Calculated properties

Ti$_{6}$PdIn (No. 200) was studied in PET-MAD-S 1.6 (machine-learned potential), where its V/N equals 16.9 A^3/atom. Within DFT (r2SCAN), CuAlS2 (P-4m2) is found to have a V/N of 18.3 A^3/atom. Experimentally, CuAlS2 (I-42d) has a volume of 18.57 Å³/atom (diffraction). Within hybrid DFT (HSE06), ordered Mg$_{0.5}$Zn$_{0.5}$Sc (No. 99) is found to have a V/N of 21.4 A^3/atom. Within DFT (r2SCAN), BaMg$_{3}$Se$_{4}$ (No. 221) is found to have a V/N of 25.8 A^3/atom. Within hybrid DFT (HSE06), LaHgHfAs$_{3}$ (No. 11) is found to have a V/N of 23.4 A^3/atom. TaPtRhZn (No. 119) was studied in DFT (r2SCAN), where its V/N equals 14.8 A^3/atom. Within DFT (r2SCAN), Al4AsSb3 (P-4m2) (+1% uniaxial strain along [100]) is found to have a V/N of 27.9 A^3/atom. Within AM05, SrLaPt$_{2}$Sb$_{2}$ (No. 164) is found to have a V/N of 25.7 A^3/atom. ZrPd$_{5}$Ga (No. 123) was studied in optB88-vdW, where its V/N equals 16.4 A^3/atom. RbNaBe2P2 (P4mm) was studied in MS1, where its V/N equals 20.1 A^3/atom. Ba$_{3}$In$_{3}$Ge$_{2}$SbO$_{14}$ (No. 150) was studied in DFT (r2SCAN), where its V/N equals 16.0 A^3/atom. Within DFT (r2SCAN), W$_{3}$VC$_{2}$Si$_{2}$ (No. 156) is found to have a V/N of 12.4 A^3/atom.